First-principles data

crystal  space group  case  theory  calculated VBM–CBM gap [eV]  measured
Al2CO(11-20) slab  P-6m2, #187  slab thickness = 5.2 Å  HSEsol  2.67  -
TiS3  P21/m, #11  -  PBE+D3(BJ)  0.23  band gap 1.07 eV (optical absorption)
LaThRu6B4  P6/mmm, #191  -  r2SCAN  0.00  -
wurtzite GeC(10-10) slab  P63mc, #186  H-terminated 8.4 Å slab  PBEsol  2.63  -
β-Ga2O3  -  -  PBE0@PBE  4.74  band gap 4.6 eV (beta, monoclinic, powder, 300 K, diffuse reflectance)
ordered CdSe0.5Te0.5  P3m1, #156  -  HSE06@PBE  0.83  -
TlAlPAs(11-20) slab  P3m1, #156  slab thickness = 6.2 Å  PBEsol  0.77  -
ordered Cd0.8Zn0.2S0.6Se0.4  Imm2, #44  -  optB86b-vdW  0.71  -
rhombohedral MoS2  -  -  PBE0@PBE  1.93  -
NaSb  P21/c, #14  -  PBEsol  0.38  band gap 0.82 eV
Hf2ZrS2Se4  Cm, #8  -  rev-vdW-DF2  0.37  -
Cs2SnPbF6  P4/mmm  -  PBE  1.88  -
rock-salt PbSe(001) slab  Fm-3m, #225  slab thickness = 18.6 Å  PBEsol  0.81  bulk PbSe (Fm-3m): band gap 0.27 eV (approximate)
orthorhombic AgInS2(010) slab  -  slab thickness = 8.2 Å  LDA  1.17  bulk AgInS2 (orthorhombic, Pna21): band gap 1.96 eV (single crystal)
WGeSi  Cm, #8  -  LAK  0.00  -
HfSnO4(110) slab  C2/m, #12  slab thickness = 11.3 Å  PBE  2.37  -